indium(II) selenide in R3m, No. 160 by DFT-LDA (remark: doubtful: the gap is so narrow that the bands may be crossed or inverted) => computed E$_g$ 0.1 eV [measured: band gap = 1.29 eV (γ)]
CrB-type calcium monosilicide(001) surface, 7.7 Å thick film by PBE+D3(BJ) => computed E$_g$ 0.0 eV
GeSb$_2$SeTe$_3$ in R3m, No. 160 by HSE06 hybrid DFT => computed E$_g$ 0.5 eV
BiSeI in Pnma, (010) surface, 6.3 Å film by HSEsol => computed E$_g$ 2.1 eV [measured: bulk BiSeI (Pnma): band gap = 1.29 eV (powder, diffuse reflectance)]